MACE-MPA-0 (machine-learned potential) predicts that orthorhombic Sc3SeTe2 [Immm] (remark: without LO-TO splitting) has a highest-frequency Γ mode without LO–TO splitting of 244 cm-1.
r2SCAN meta-GGA predicts that hexagonal BaZnOTe [P63mc] (remark: without LO-TO splitting) has a highest-frequency Γ mode without LO–TO splitting of 573 cm-1.
r²SCAN+rVV10 predicts that hexagonal tungsten molybdenum selenide W3MoSe8 [P-6m2] (-1.2% biaxial strain in the (0001) plane) (remark: without LO-TO splitting) has a highest-frequency Γ mode without LO–TO splitting of 358 cm-1.
PET-MAD-S 1.6 (machine-learned potential) gives PdGeTe [Pmn21] (remark: without LO-TO splitting) a highest-frequency Γ mode without LO–TO splitting of 220 cm-1.
r2SCAN meta-GGA predicts that trigonal In2Ga2Sb3As [P3m1] (+3% biaxial strain in the (0001) plane) (remark: without LO-TO splitting) has a highest-frequency Γ mode without LO–TO splitting of 211 cm-1.
MACE-MPA-0 (machine-learned potential) predicts that La2ZnAgGe2 [P-6m2] (remark: without LO-TO splitting) has a highest-frequency Γ mode without LO–TO splitting of 195 cm-1.
MACE-MPA-0 (machine-learned potential) gives NbTiN [P31m] (remark: without LO-TO splitting) a highest-frequency Γ mode without LO–TO splitting of 560 cm-1.
PET-OMAD-S+D3(BJ) (machine-learned potential) predicts that monoclinic barium strontium carbide Ba3SrC8 [C2] (+5.4% shear strain between [100] and [010]) (remark: without LO-TO splitting) has a highest-frequency Γ mode without LO–TO splitting of 1873 cm-1.
HSE06 hybrid DFT gives rhombohedral Ba3Mg3AsN2H3 [R3] (remark: without LO-TO splitting) a highest-frequency Γ mode without LO–TO splitting of 1187 cm-1.
r2SCAN meta-GGA predicts that LiNbO3-type LiTaO3 (at 5 GPa) (remark: without LO-TO splitting) has a highest-frequency Γ mode without LO–TO splitting of 933 cm-1.
MACE-MPA-0 (machine-learned potential) predicts that monoclinic magnesium niobium oxide Mg3Nb2O8 [C2/m] (remark: without LO-TO splitting) has a highest-frequency Γ mode without LO–TO splitting of 792 cm-1.
DFT (PBEsol) predicts that orthorhombic mercury oxide HgO [Pmmn] (remark: without LO-TO splitting) has a highest-frequency Γ mode without LO–TO splitting of 665 cm-1.
MACE-MPA-0 (machine-learned potential) gives Ge6SiC [R3m] (remark: without LO-TO splitting) a highest-frequency Γ mode without LO–TO splitting of 537 cm-1.
PET-OMAD-S (machine-learned potential) gives SrMg5Sb4 [P-3m1] (remark: without LO-TO splitting) a highest-frequency Γ mode without LO–TO splitting of 243 cm-1.
DFT (PBEsol) gives hexagonal nickel boride Ni2B [P63/mmc] (on the lattice of Pt2B) (remark: without LO-TO splitting) a highest-frequency Γ mode without LO–TO splitting of 459 cm-1.
PET-OMat-S (machine-learned potential) predicts that rhombohedral Ga7NAs6 [R3m] (remark: without LO-TO splitting) has a highest-frequency Γ mode without LO–TO splitting of 549 cm-1.
DFT (PBEsol) gives tetragonal francium lithium mercury sulfide FrLiHgS2 [I-4m2] (remark: without LO-TO splitting) a highest-frequency Γ mode without LO–TO splitting of 300 cm-1.
r2SCAN meta-GGA predicts that fluorite CeO2 (remark: without LO-TO splitting) has a highest-frequency Γ mode without LO–TO splitting of 436 cm-1. Measurements on CeO2 (Fm-3m) find a highest zone-centre phonon of 464 cm⁻¹ (cubic fluorite, ceramic, 300 K, Raman scattering).
DFT (PBEsol) gives hexagonal intermetallic Ti3Ir2NiAl3 [P-62m] (remark: without LO-TO splitting) a highest-frequency Γ mode without LO–TO splitting of 372 cm-1.
r²SCAN+D3(BJ) predicts that alpha-N [Pa-3] (at 3 GPa) (remark: without LO-TO splitting) has a highest-frequency Γ mode without LO–TO splitting of 2429 cm-1. Experiment gives N2 (Pa-3) at ambient pressure a highest zone-centre phonon of 2328 cm⁻¹ (Raman).
r2SCAN meta-GGA predicts that tetragonal indium gallium aluminum antimonide InGa2Al2Sb5 [I-4m2] (remark: without LO-TO splitting) has a highest-frequency Γ mode without LO–TO splitting of 333 cm-1.
PET-OMAD-S+D3(BJ) (machine-learned potential) predicts that trigonal In2GaTeSe2 [P3m1] (+1.6% uniaxial strain along [11-20]) (remark: without LO-TO splitting) has a highest-frequency Γ mode without LO–TO splitting of 255 cm-1.
PET-OMat-S (machine-learned potential) gives tetragonal intermetallic LaCo5Al2 [I4/mmm] (remark: without LO-TO splitting) a highest-frequency Γ mode without LO–TO splitting of 368 cm-1.
SevenNet-l3i5 (machine-learned potential) predicts that hexagonal intermetallic Ti2CuPtGa2 [P-6m2] (remark: without LO-TO splitting) has a highest-frequency Γ mode without LO–TO splitting of 235 cm-1.
r²SCAN+D3(BJ) predicts that RaSrPd2O6 [P3m1] (remark: without LO-TO splitting) has a highest-frequency Γ mode without LO–TO splitting of 621 cm-1.
r2SCAN meta-GGA gives orthorhombic barium fluoride Ba2F5 [Ibam] (remark: without LO-TO splitting) a highest-frequency Γ mode without LO–TO splitting of 280 cm-1.
r2SCAN meta-GGA predicts that tetragonal La2Zn2AsSbO2 [P4mm] (+2.4% biaxial strain in the (001) plane) (remark: without LO-TO splitting) has a highest-frequency Γ mode without LO–TO splitting of 390 cm-1.
DFT-LDA predicts that ZrTeS4 [P2/m] (remark: without LO-TO splitting) has a highest-frequency Γ mode without LO–TO splitting of 319 cm-1.
PET-MAD-S 1.6 (machine-learned potential) gives monoclinic Cs5H4F [C2/m] (remark: without LO-TO splitting) a highest-frequency Γ mode without LO–TO splitting of 669 cm-1.
vdW-DF-C09 predicts that cubic Tl2SCl6 [Fm-3m] (remark: without LO-TO splitting) has a highest-frequency Γ mode without LO–TO splitting of 361 cm-1.
DFT (PBEsol) gives monoclinic rubidium gold silver sulfide Rb2AuAgS2 [C2/m] (remark: without LO-TO splitting) a highest-frequency Γ mode without LO–TO splitting of 353 cm-1.
PET-OMat-S (machine-learned potential) gives trigonal Pb3Hg5S6Se2 [P3m1] (remark: without LO-TO splitting) a highest-frequency Γ mode without LO–TO splitting of 249 cm-1.